Computed values

| compound | symmetry | case | experiment | functional | remark | result |
|---|---|---|---|---|---|---|
| AlGaS3 | R3c | - | - | PW91 | - | formation energy -0.78 eV/atom |
| orthorhombic Fe₄Ni | Fmmm, orthorhombic | (010) surface, 8.0 Å thin film | - | GGA-PBEsol | - | work function 4.56 eV |
| orthorhombic CdAs | Pbca, orthorhombic | (010) surface, 3.9 Å thin film | - | GGA-PBEsol | - | ionization potential 4.62 eV |
| Cd2SeS | P-4m2 | - | - | GGA-PBEsol | - | lattice constant a 4.224 Å; lattice constant c 17.84 Å |
| TaNbC2 | R-3m | (11-20) surface, 4.8 Å film | - | GGA-PBE | - | surface energy 3.30 J/m2 |
| hexagonal TiS | P6̄m2, hexagonal | - | TiS (NiAs type, P63/mmc): formation enthalpy = -271.96 kJ/mol (298 K) | r²SCAN | doubtful: it includes the strain energy of another functional's geometry | formation energy -1.64 eV/atom |
| MnP-type PtGe | - | - | formation enthalpy = -0.47 eV per atom (by direct synthesis calorimetry) | GGA-PBEsol | doubtful: it includes the strain energy of another functional's geometry | formation energy -0.49 eV/atom |
| TaReSi4 | C2/m | (100) surface, 7.9 Å film | - | WC | doubtful: it includes the strain energy of another functional's geometry | surface energy 2.35 J/m2 |
| trigonal Co₂AlSi₂ | P3̄m1, trigonal | - | - | MACE-MPA-0 (machine-learned potential) | - | formation energy -0.54 eV/atom |
| trigonal W₄S₇Se | P3m1, trigonal | antimony on the selenium site (Sb_Se), 1 of 4 replaced | - | r2SCAN+D3(BJ) | doubtful: the moment doesn't fit the electron count, so bands are partly filled on this k-mesh | calculated widest gap near the Fermi level 0.751 eV; calculated gap between filled and empty levels 0.000 eV |
| Ni6AuCu2Sn3 | P-3m1 | - | - | GGA-PBEsol | - | volume 13.3 Å³/atom |
| half-Heusler IrMnSb | F-43m | - | - | BLYP | - | density of states within about 0.4 eV of the Fermi level 0.443 states/eV per atom; spin polarisation near the Fermi level 50.77 %; largest spin moment on one atom 3.327 μB |
| YSc4N5 | I4/m | neutral Y vacancy, 40-atom cell, from the pure elements | - | GGA-PBEsol | - | formation energy 8.83 eV |
| Hf4PtCd | C2/m | (100) surface, 11.3 Å film | - | GGA-PBEsol | - | mean distance to the nearest neighbour 2.797 Å; distance between the film's outermost nuclei 9.394 Å; shortest distance between two atoms 2.650 Å |
| Cu2Sb | P4/nmm | (001) surface, 12.3 Å film | - | LDA | - | density of states within about 0.2 eV of the Fermi level 0.407 states/eV per atom |
| Sc2TaNbO8 | P1 | - | - | SevenNet-l3i5 (machine-learned potential) | - | formation energy -3.06 eV/atom |
| trigonal In₂CS | P3m1, trigonal | (112̄0) surface, 7.6 Å thin film | - | PET-MAD-S 1.6+D3(BJ) (machine-learned potential) | - | surface energy 0.99 J/m2 |
| HfZrTiGeO8 | P222 | - | - | HSE | doubtful: it includes the strain energy of another functional's geometry | energy of mixing from HfZrTi2O8 and HfZrGe2O8 in the P422 structure -13.84 meV/atom |
| CuPt-type InGaAs₂ | - | (112̄0) surface, 10.4 Å thin film | - | r²SCAN | - | mean distance to the nearest neighbour 2.488 Å; distance between the film's outermost nuclei 9.076 Å; shortest distance between two atoms 2.426 Å |
| cubic SrB₆ | Pm3̄m, cubic | (311) surface, 5.0 Å thin film | - | PBEsol+D3 | - | electron affinity 3.38 eV |
| cubic Na₂CdPb | F4̄3m, cubic | neutral lead antisite on the cadmium site (Pb_Cd), cell size N_atoms = 32 | - | GGA-PBE | - | density of states within about 0.4 eV of the Fermi level 0.296 states/eV per atom |
| hexagonal Mg₄AsCl₅ | P6̄2m, hexagonal | - | - | PET-OMAD-S+D3(BJ) (machine-learned potential) | - | formation energy -1.50 eV/atom |
| ScInAl2O6 | Imm2 | - | - | GGA-PBE | - | density 5.104 g/cm³; mean distance to the nearest neighbour 1.946 Å; lattice constant a 5.250 Å; lattice constant b 7.570 Å; lattice constant c 5.072 Å; mean distance from In to its 5 nearest neighbours 2.190 Å |
| trigonal W₂Mo | P3̄m1, trigonal | (101̄0) surface, 11.6 Å thin film | - | GGA-PBEsol | - | density of states within about 0.2 eV of the Fermi level 0.665 states/eV per atom |
| AgCuAl2 | P4mm | (110) surface, 9.9 Å film | - | PBE+D3(BJ) | - | density of states within about 0.2 eV of the Fermi level 0.438 states/eV per atom |
| Bi2Te2Se | R-3m | sheet, 1 layer | - | LDA | - | electron affinity 4.79 eV |
| In2GaAs3 | Cc | - | - | WC | - | calculated band gap 0.00 eV |
| monoclinic ScGaAl₂SiO₈ | Cm, monoclinic | - | - | GGA-PBE | - | density 3.881 g/cm³; mean distance to the nearest neighbour 1.835 Å; lattice constant a 12.29 Å; lattice constant b 2.961 Å; lattice constant c 9.464 Å; β of the conventional cell 126.2 ° |
| Li2CrF6 | P42/mnm | (100) surface, 4.6 Å film | - | GGA-PBEsol | - | largest spin moment on one atom 1.516 μB |
| cubic Zr₃Ag | Pm3̄m, cubic | neutral zirconium vacancy (V_Zr) (site 2 of 2), 32-atom supercell, Zr-rich conditions | - | MACE-MPA-0 (machine-learned potential) | - | formation energy 1.49 eV |
| orthorhombic WMoC | P2₁2₁2, orthorhombic | (001) surface, 6.0 Å thin film | - | GGA-PBEsol | - | work function 4.45 eV |
| trigonal HfTaNbC₃ | P3m1, trigonal | - | - | r²SCAN | - | density of states within about 0.4 eV of the Fermi level 0.274 states/eV per atom |